Calculated properties

## BaPbF6 (Cmme)
r²SCAN+rVV10 results
calculated band gap: 3.43 eV

## Ba₂PbB₆O₁₂ (R3̄c, #167)
HSE06 results
calculated band gap: 5.43 eV

## SrMg₃Tl (P4/nmm, #129)
r2SCAN results
calculated band gap: 0.00 eV

## LaGaAl (P-6m2)
LDA results
calculated band gap: 0.00 eV

## Bi₄O₇ (P2₁2₁2₁, #19), spin-unpolarized
r²SCAN+rVV10 results
calculated band gap: 1.25 eV
observed: Bi4O7 (P-1): band gap = 1.89 eV (optical gap quoted from earlier work)

## Ti₂SnO₅ (Pmmn, #59)
HSE06 results
calculated band gap: 2.56 eV

## Rb2PtH4 (I4/mmm)
HSE06 results
calculated band gap: 3.62 eV

## KTaSiO₅ (Cm, #8)
HSE06 results
calculated band gap: 4.61 eV

## KLuHfSe₄ (P2/m, #10)
r2SCAN results
calculated band gap: 1.50 eV

## 1T-GeTe2 (P-3m1)
HSE06 results
calculated band gap: 0.00 eV
observed: GeTe2 (cubic): optical gap = 0.7 eV (film, annealed at 200 °C, crystallised, some Te-Te bonds, Tauc plot)

## RbTe₄ (P2₁/c, #14)
r²SCAN+rVV10 results
calculated band gap: 0.22 eV

## LiSrN (P4/nmm)
HSE06 results
calculated band gap: 1.76 eV

## lithium triniobate (P2₁/c, #14)
HSE06 results
calculated band gap: 4.74 eV
observed: band gap = 3.71 eV (powder, diffuse reflectance)

## Li2HgSnSe4 (I-42m)
HSE06 results
calculated band gap: 1.77 eV
observed: Li2HgSnSe4 (Pmn21): band gap = 1.93 eV (single crystal)

## RbBiOSe (P4/nmm, #129)
an optimally tuned hybrid with spin-orbit coupling results
calculated band gap: 1.00 eV

## CsAlTe₂ (I4̄m2, #119)
r²SCAN+rVV10 results
calculated band gap: 1.66 eV